Simulation summary

## Cs2FI (R-3m), at 4.5 GPa
PBE0@PBE results
theoretical energy band gap: 5.37 eV

## zinc-blende gallium nitride, uniaxial [001] strain of +2.25%
Tersoff (force field) results
atomic volume: 11.4 Å3/atom
experiment: unstrained GaN (P63mc): volume 11.52 Å³/atom (diffraction)

## α-NaVO3 (C2/c), -0.5% biaxial strain in the (100) plane
DFT-PBEsol results
longest O–neighbour distance in the first coordination sphere: 1.800 Å
(100) out-of-plane strain: 0.455 %

## L12 HfRh$_{3}$, at 15 GPa
rSCAN results
atomic volume: 14.1 Å3/atom
experiment: HfRh3 (Pm-3m) at ambient pressure: volume 14.96 Å³/atom (diffraction)

## orthorhombic ordered Cd$_{0.5}$Hg$_{0.5}$Se (Pmn2$_{1}$)
DFT (LDA) results
atomic volume: 27.8 Å3/atom

## monoclinic Br3 Cl3 Ir2 (Pm, no. 6)
PBE+D3(BJ) results
atomic volume: 26.4 Å3/atom

## triclinic ZrPbSi$_{3}$Ge$_{5}$ (P1)
DFT (LDA) results
N(E) within ~0.2 eV of E$_{F}$: 0.380 states/eV per atom

## tetragonal YPd$_{3}$Ge (P4mm), (001) in-plane biaxial strain of +3%
DFT-PBEsol results
atomic volume: 18.3 Å3/atom

## Ga4TeSe2S (P3m1), +1.5% biaxial strain in the (0001) plane
PBE+D3(BJ) results
E$_{strain}$: 3.320 meV atom⁻¹
average in-plane normal stress (+ tensile, − compressive): 1.468 GPa

## PbZn2PAs (P4mm)
DFT-HSE06 results
theoretical E$_{g}$ (direct): 1.175 eV

## tetragonal CrMn$_{2}$GaN (P4/mmm)
DFT (LDA) results
N(E) within ~0.2 eV of E$_{F}$: 0.946 states/eV per atom
electron spin polarization in an energy window around E$_{F}$: 4.61 %
highest spin magnetic moment among all atomic sites: 1.017 Bohr magnetons

## Al8Te4Se3S (P3m1), -3.6% biaxial strain in the (0001) plane, other dimensions held
PBE+D3(BJ) results
theoretical E$_{g}$ (direct): 1.272 eV